First-principles data

| Compound | Symmetry | Case | observed | Method | Remark | Result |
|---|---|---|---|---|---|---|
| (1 1 0)-oriented cubic Cs2F6NaTi surface | Fm-3m | slab thickness = 12.3 Å | - | LDA | - | ionization energy 2.24 eV |
| tetragonal CeFSe | P4/nmm | - | - | TM | - | magnetization M 0.33 μB/atom |
| Ti5MoRu4 | P4/mmm | - | - | r2SCAN | - | mean atomic volume 14.7 Å^3/atom |
| triclinic Cu3P2Y | P-1 | Cu_i^{×}, 24-atom host supercell | - | optPBE-vdW | - | DOS within ~0.4 eV of EF 0.249 states/eV per atom |
| tetragonal In3MoZr4 | P4/mmm | Zr_Mo^{×}, 32-atom host supercell | - | HSE12s | - | DOS within ~0.4 eV of EF 0.564 states/eV per atom |
| BaMnRhP2 | I-4m2 | - | - | r2SCAN | - | DOS within ~0.2 eV of EF 0.502 states/eV per atom; VRH shear modulus G 52.18 GPa; Hill-averaged Young's modulus 131.8 GPa; C11 191.9 GPa; C12 69.15 GPa; C13 58.16 GPa |
| Ca2Ru2O7 | I41/amd | Gd substituting for Ca, 1 in 8 | - | HSE06 | - | DOS within ~0.4 eV of EF 0.087 states/eV per atom; spin polarization ratio near the Fermi energy -83.55 %; maximum spin magnetic moment on a single atom 6.894 Bohr magnetons |
| (0 1 0)-oriented orthorhombic FeGeMn surface | Pmmn | slab thickness = 5.7 Å | - | mBEEF | doubtful: it includes the strain energy of another functional's geometry | surface formation energy 1.70 J m⁻² |
| stannite-type Cu2SiTe4Zn | - | Zr_Zn, 1 out of 5 | - | LDA | doubtful: it includes the strain energy of another functional's geometry | substitutional energy 0.60 eV |
| Ti6PtNiSi8 | Pm | neutral Ti vacancy (site 6 of 6), 32-atom cell | - | HSE06 | - | DOS within ~0.4 eV of EF 0.408 states/eV per atom |
| VMo4Sn | Cmmm | - | - | PBEsol | - | DOS within ~0.4 eV of EF 0.928 states/eV per atom; energy of mixing ΔE_mix (reference states: Mo5Sn and V5Sn, both in space group Cmmm) -26.13 meV atom⁻¹ |
| rhombohedral AgCu3Ga4O8 | R-3m | - | - | MACE-MPA-0 (machine-learned potential) | - | C44 25.28 GPa; maximum zone-centre vibrational frequency of the computational cell 616.1 1/cm; Poisson's ratio νH in the Hill approximation 0.332; isotropic aggregate VP 5.614 km/s; shear sound speed (polycrystalline) 2.812 km/s; Debye temperature ΘD from the average sound velocity 413.0 K |
| rhombohedral C3HfNTi3 | R3m | Pb_Ti (site 2 of 3), 8.33% Pb doping | - | r2SCAN | - | DOS within ~0.4 eV of EF 0.225 states/eV per atom |
| (1 0 0)-oriented tetragonal InLa2Pt2 surface | P4/mbm | slab thickness = 7.8 Å | - | HSE06 | doubtful: it includes the strain energy of another functional's geometry | surface formation energy 1.23 J m⁻² |
| (1 1 0)-oriented tetragonal Co3Ti4W surface | P4/mmm | slab thickness = 8.5 Å | - | r2SCAN | - | average nearest-neighbor distance ⟨dNN⟩ 2.476 Å; film thickness t from the outermost nuclear positions 6.601 Å; shortest interatomic distance d_min 2.350 Å |
| Ga2AlP3 | C222 | - | - | r2SCAN | - | enthalpy of formation -0.59 eV/atom |
| MgTl2SnTe4 | I-42m | - | - | HSE06 | - | calculated maximum gap around the Fermi energy 1.140 eV; calculated gap between the highest occupied and lowest unoccupied levels 1.140 eV |
| triclinic In8P5Sb3 | P1 | As_Sb (site 1 of 3), 1 out of 6 | - | HSE06 | doubtful: it includes the strain energy of another functional's geometry | substitutional energy -0.42 eV |
| rhombohedral Sb | R-3m | - | volume 29.99 Å³/atom (78 K, diffraction) | PET-OMAD-S (machine-learned potential) | - | mean atomic volume 29.8 Å^3/atom |
| orthorhombic Cs2SbTl | Imm2 | Si_Sb, 1 out of 9 | - | HSE06 | doubtful: it includes the strain energy of another functional's geometry | substitutional energy 2.17 eV |
| Y5RuIn4 | P4/mmm | neutral Y vacancy (site 2 of 3), 40-atom cell | - | PBEsol | - | DOS within ~0.4 eV of EF 0.623 states/eV per atom |
| tetragonal ScTe2Y2 | P4/mbm | Hf_Y, 1 out of 12 | - | HSE06 | - | substitutional energy 1.61 eV |
| tetragonal Fe5Mn2Ni7 | P4/mmm | Co_Ni (site 1 of 4), 7.14% Co doping | - | PBEsol | - | a-axis lattice constant 2.451 Å; unit cell dimension c 24.77 Å; average bond length at the dopant site (12 nearest neighbors) 2.448 Å; relative change in volume per atom -0.530 % |
| hexagonal AuGeHf4N2 | P-6m2 | Ga_Au, 1 out of 4 | - | LDA | doubtful: it includes the strain energy of another functional's geometry | substitutional energy -0.01 eV |
| tetragonal Ru5Sn7 | I4mm | In_Sn (site 3 of 3), 1 out of 21 | - | r2SCAN+SOC | - | DOS within ~0.4 eV of EF 0.658 states/eV per atom |
| Zr3N4 | R-3m | (11-20) surface, 3.4 Å film | - | PET-OMat-S (machine-learned potential) | - | surface formation energy 1.55 J m⁻² |
| trigonal O6SSe2Yb6 | P-31m | - | - | r2SCAN | - | electron effective mass 0.53 m_0 |
| NaScAs2O7 | C2 | - | - | PBEsol | - | electron effective mass 0.53 m_0 |
| Sr2CdO3 | Immm | (010) surface, 10.1 Å film | - | MACE-MPA-0 (machine-learned potential) | - | surface formation energy 0.52 J m⁻² |
| monoclinic AlS3SeTa | C2/m | - | - | SevenNet-0 (machine-learned potential) | doubtful: it includes the strain energy of another functional's geometry | energy of mixing ΔE_mix (reference states: AlTaS4 and AlTaSe4, both in space group P2/m) 4.257 meV atom⁻¹ |
| orthorhombic Cu2O2SSeY2 | Imma | - | - | GW (G0W0 from HSE06) | - | calculated bandgap 2.49 eV |
| Ru8CoRhNi6 | Cm | - | - | PBEsol | - | magnetization M 0.07 μB/atom |